WSi4C5 (space group P3m1) was studied in PBEsol+SOC, where its DOS near E_F (about ±0.2 eV) equals 0.160 states/eV per atom.
Within r²SCAN+SOC, La3Sn4Ge2 (space group No. 12) is found to have a DOS near E_F (about ±0.2 eV) of 0.497 states/eV per atom.
VNb2CN2 (space group P-3m1) (on the lattice of TaNb2CN2) was studied in r²SCAN, where its DOS near E_F (about ±0.2 eV) equals 0.611 states/eV per atom, its spin polarisation near the Fermi level equals 51.93 % and its maximum site-projected spin moment equals 1.950 μB.
TaCr2Ga (space group No. 123) was studied in SCAN, where its DOS near E_F (about ±0.2 eV) equals 0.564 states/eV per atom, its ⟨v_F⟩ equals 3.494 10⁵ m/s, its spin polarisation near the Fermi level equals -51.31 % and its maximum site-projected spin moment equals 2.203 μB.
Within optPBE-vdW, LaCu (space group No. 194) is found to have a DOS near E_F (about ±0.2 eV) of 1.283 states/eV per atom.
V3HfCN3 (space group No. 123) (in the unit cell of Ti3HfCN3) was studied in v2-sregTM, where its DOS near E_F (about ±0.2 eV) equals 0.853 states/eV per atom, its spin polarisation near the Fermi level equals 52.71 % and its maximum site-projected spin moment equals 1.432 μB.
Ti2MoAl (space group No. 123) was studied in r²SCAN, where its DOS near E_F (about ±0.2 eV) equals 0.610 states/eV per atom, its ⟨v_F⟩ equals 3.859 10⁵ m/s, its Voigt–Reuss–Hill shear modulus equals 62.56 GPa, its Hill-averaged Young's modulus equals 164.0 GPa, its elastic constant C11 equals 238.9 GPa and its elastic constant C12 equals 111.1 GPa.
Within AM05, TiRh2Al5 (space group Cm) is found to have a DOS near E_F (about ±0.2 eV) of 0.529 states/eV per atom.
RuFe2Al3 (space group No. 123) was studied in r²SCAN (remark: doubtful: it relaxed to a cell whose proportions differ from the given one's by over 8%), where its DOS near E_F (about ±0.2 eV) equals 0.637 states/eV per atom, its spin polarisation near the Fermi level equals -56.17 % and its maximum site-projected spin moment equals 2.141 μB.
Ag3Cu (space group No. 59) was studied in HISS, where its DOS near E_F (about ±0.2 eV) equals 0.231 states/eV per atom.
Within MVS, CrSi2 (space group No. 123) (remark: not the ground state) is found to have a DOS near E_F (about ±0.2 eV) of 0.268 states/eV per atom, a ⟨v_F⟩ of 4.950 10⁵ m/s, a spin polarisation near the Fermi level of -62.88 % and a maximum site-projected spin moment of 1.969 μB.
Within r²SCAN, V5Se4 (space group No. 87) (uniaxial [100] strain of +3%) is found to have a DOS near E_F (about ±0.2 eV) of 0.695 states/eV per atom, an elastic strain energy of 5.297 meV atom⁻¹ and a uniaxial stress (tension positive) of 3.623 GPa.
Within r²SCAN, L21 TaCo2Al (under biaxial strain of +2% in the (110) plane, other dimensions fixed) is found to have a DOS near E_F (about ±0.2 eV) of 0.205 states/eV per atom, a ⟨v_F⟩ of 4.870 10⁵ m/s, a spin polarisation near the Fermi level of 99.99 % and a maximum site-projected spin moment of 1.184 μB. Experimentally, unstrained TaCo2Al (Fm-3m) has an ordered moment of 0.75 μB (for Co).
Within PBEsol, Ag3Cu4 (space group No. 139) (under biaxial strain of -3% in the (001) plane, other dimensions fixed) is found to have a DOS near E_F (about ±0.2 eV) of 0.281 states/eV per atom, an elastic strain energy of 24.74 meV atom⁻¹ and an average in-plane stress (tensile positive) of -10.21 GPa.
Within LDA, CeMg2Si2-type BaPd2As2 (at a pressure of 3 GPa) is found to have a DOS near E_F (about ±0.2 eV) of 0.495 states/eV per atom.
LuIrAl (space group No. 189) was studied in HSEsol, where its DOS near E_F (about ±0.2 eV) equals 0.481 states/eV per atom.